Calculated properties

Q: What does r2SCAN+rVV10 give for Bi2SnS5 (#12)?
A: The computed electronic band gap is 1.51 eV.

Q: What does r2SCANh give for PbTa4O11 (#13)?
A: The computed electronic band gap is 4.35 eV.
In the lab, PbTa4O11 (R3) shows a band gap of 3.8 eV (powder).

Task: estimate the r2SCAN+rVV10 result for NaCaBiSnTe4 (Pmmm).
Answer: volume per atom 31.4 Å³ per atom

Task: estimate the r²SCAN result for Ti5Os7Sb3 (#160).
Answer: shear modulus G 108 GPa and Young's modulus 281 GPa

Q: What does HSE06 give for B28C3 (#1)?
A: The computed electronic band gap is 2.77 eV.

Q: What does r2SCAN+rVV10 give for Sc2Zr3S5 (10-10) (#187)?
A: The γ_surf is 1.53 J m-2.

Q: What does r2SCAN+U give for Au2ZrTiO5 (#166)?
A: The heat of formation is -2.25 eV/atom.

Q: What does PBEsol give for 3C-BaOsO3?
A: The volume per atom is 12.7 Å³ per atom.

Task: estimate the r2SCAN+rVV10 result for ZrAsF (#5).
Answer: D_calc 5.87 g cm⁻³, signed distance to the hull of all other phases (positive above) 189 meV per atom, E_coh 5.52 eV/atom and Fermi-level density of states 0.31 per eV per atom

Task: estimate the r²SCAN result for GaSi3 (P-3m1).
Answer: heat of formation 0.05 eV/atom

Task: estimate the r2SCAN+rVV10 result for CuSeS3 (#156).
Answer: D_calc 4.01 g cm⁻³, signed distance to the hull of all other phases (positive above) 127 meV per atom, E_coh 3.21 eV/atom and Fermi-level density of states 0.47 per eV per atom

Q: What does r2SCAN+U give for Al2VO4 (#28)?
A: The magnetic moment is 0.00 Bohr magnetons per atom.

Q: What does r2SCAN+rVV10 give for IrWSe5 (P-3)?
A: The computed electronic band gap is 0.27 eV.

Q: What does r2SCAN+U+rVV10 give for Mn(SO4)2 (P-3)?
A: The D_calc is 3.21 g cm⁻³ and the signed distance to the hull of all other phases (positive above) is 24 meV per atom.

Q: What does r2SCAN+rVV10 give for ScSbN (#12)?
A: The magnetic moment is 0.00 Bohr magnetons per atom.

Task: estimate the r2SCAN+U result for CrVO4-type TiPO4.
Answer: D_calc 3.50 g cm⁻³ and signed distance to the hull of all other phases (positive above) -45 meV per atom

Task: estimate the r2SCAN+rVV10 result for AlSnAsO4 (#84).
Answer: heat of formation -2.07 eV/atom

Task: estimate the r²SCAN result for PdHfO4 (#14).
Answer: heat of formation -2.09 eV/atom

Task: estimate the r²SCAN result for pyrochlore Bi2Ti2O7 (331).
Answer: γ_surf 0.63 J m-2

Task: estimate the r2SCAN+U result for Co3MnF12 (#2).
Answer: shear modulus G 33 GPa and Young's modulus 74 GPa

Task: estimate the r²SCAN result for YMnGa (#129).
Answer: heat of formation -0.52 eV/atom

Task: estimate the r²SCAN result for Ca3N2 (#155).
Answer: electronic contribution to the dielectric constant from r2SCAN 6.25

Task: estimate the r2SCAN+rVV10 result for YMnTe3 (P21/m).
Answer: magnetic moment 0.00 Bohr magnetons per atom

Q: What does r2SCAN+rVV10 give for Nd2PdGeRu2O12 (#149) (remark: 4f moments left out)?
A: The site magnetic moment (max.) is 1.57 μ_B, the net magnetization is 0.00 T and the magnetic energy difference ΔE = E_other − EFM (lowest-energy other order) is -15 meV per magnetic atom.

Q: What does LDA give for VPd2Au (I4/mmm)?
A: The computed electronic band gap is 0.00 eV.

Q: What does HSE06 give for Cd3BeTe4 (#121)?
A: The heat of formation is -0.55 eV/atom.

Task: estimate the PBEsol result for Nb3Fe3C (#227).
Answer: bulk modulus B 263 GPa

Q: What does r2SCAN+rVV10 give for Pt3CuSnGe3 (#6)?
A: The volume per atom is 16.8 Å³ per atom.

Task: estimate the r2SCAN+rVV10 result for In2AlAsSe3 (#8).
Answer: bulk modulus B 38 GPa

Q: What does r²SCAN give for KTmAgO2 (#143)?
A: The heat of formation is -2.42 eV/atom.

Q: What does r²SCAN give for Sc2OH4 (R3m)?
A: The bulk modulus B is 92 GPa.

Task: estimate the Boltzmann equation in r2SCAN+rVV10 result for HgCd3Te4 (#215) (temperature: 300).
Answer: Tr(κL)/3 at 300 K from DFT (r2SCAN) and the Boltzmann transport equation 1.24 W m-1 K-1, lattice contribution to the thermal conductivity along the least conducting axis at 300 K, calculated by solving the BTE with the r²SCAN functional 1.24 W m-1 K-1, κph anisotropy ratio (max/min, 300 K, r2SCAN-BTE) 1.00, average frequency-normalised phonon linewidth at 300 K (Boltzmann transport, r2SCAN) 4.10 % and Wigner coherence term as a fraction of the total lattice thermal conductivity at 300 K (r2SCAN, Boltzmann transport) 7.82 %